Computed values

Within r²SCAN+rVV10, Hf(HPO3)2 in P21/c is found to have a V/N of 12 Å^3/atom.
Measurements on ThNi (Pnma) find a volume of 21.61 Å³/atom (diffraction). ThNi in P21/m was studied in DFT-PBE, where its V/N equals 22 Å^3/atom.